DFT results

compound	space group	system	method	remark	result	measured
AlCo2	Fd-3m	-	PET-OMat-S (machine-learned potential)	-	cell volume per atom 12.2 A^3/atom	-
ScN	P42/mnm	on the lattice of GaN	mTASK	-	conduction-band effective mass 0.49 m_0	-
ZrGeO4	#119	-	PBEsol	without LO-TO splitting	highest Γ-point phonon frequency 714 cm^-1	ZrGeO4 (I41/a): highest zone-centre phonon 802 cm⁻¹ (powder, Raman spectroscopy)
SrLi2GeSe4	#121	-	PBEsol	-	onset energy of strong light absorption (abs. coeff. 10/μm) 2.719 eV; R(589 nm) 25.00 %; n at 589 nm 3.000; extinction coefficient κ (λ = 589 nm) 0.024; n at 193 nm 1.987; extinction coefficient κ (λ = 193 nm) 2.075	-